Compound  Symmetry  Case  Functional  Remark  Result  lab value
α-Sn  Fd-3m  -  PET-OMAD-S (machine-learned potential)  -  volume per atom 34.8 Å³/atom  volume = 34.19 Å³/atom (diffraction)
AlInGa2S6  R3  under uniaxial strain of -1.5% in the [11-20] direction  LDA  -  volume per atom 18.2 Å³/atom  -
Ba2Cd2BiAsF2  P4mm  (001) in-plane biaxial strain of +0.5%  r2SCAN  -  calculated bandgap 0.75 eV  -
VFe7B4  Cmm2  -  PBEsol  doubtful  net magnetic moment μ 0.67 μB/atom  -
cristobalite-like BPO4  -  under uniaxial strain of -1% in the [110] direction  RPBE  -  calculated minimum direct energy gap 7.655 eV  -
HgZn7SeTe7  Pm  under uniaxial strain of +1% in the [001] direction  r2SCAN  -  calculated bandgap 0.95 eV  -
Cu2H2OS  Pm  -0.8% uniaxial strain along [010]  PBE  doubtful  c lattice constant 4.443 Å  -
Pb2HfNbO6  P4/mmm  at p = 5 GPa  PET-OMat-S (machine-learned potential)  -  volume per atom 13.7 Å³/atom  -
CdZn4O5  Cm  (001) in-plane biaxial strain of +1.6%  PBEsol  -  a-axis lattice constant 11.10 Å; lattice parameter b 3.329 Å; c lattice constant 8.060 Å; density ρ 5.933 g/cm³; nearest-neighbor distance averaged over all atoms 1.998 Å; d_min(Zn–first shell) 1.966 Å  -
Sn2GeSi5  Cm  -  GFN1-xTB (tight binding)  -  lowest q = 0 optical phonon frequency ν_opt (minus sign if imaginary) 20.99 cm^-1  -
Ge2SiN4  I-42d  (001) in-plane biaxial strain of +2%  PBEsol  -  E(ε) − E(0) 7.638 meV/atom; ⟨σ_∥⟩ (tension positive) 5.822 GPa  -
4H-Ag  P6_3/mmc  P63/mmc before relaxation  PBEsol  -  N(E) within ~0.2 eV of E_F 0.278 states/eV per atom  -